{"compound": "monazite-type lanthanum vanadate", "method": "AM05+U", "calculated widest band gap in the vicinity of the Fermi level [eV]": 3.899, "calculated highest occupied to lowest unoccupied eigenvalue gap [eV]": 3.899, "experimental value": "band gap = 3.4 eV (monoclinic monazite, powder, 300 K, diffuse reflectance)"}
{"compound": "M'-type yttrium tantalate", "method": "r2SCAN", "energy at which optical absorption first reaches 10 per micrometre [eV]": 5.176, "reflectivity at 589 nm [%]": 13.59, "real refractive index (589 nm)": 2.168, "extinction coefficient κ (λ = 589 nm)": 0.000, "real refractive index (193 nm)": 2.494, "extinction coefficient κ (λ = 193 nm)": 0.951}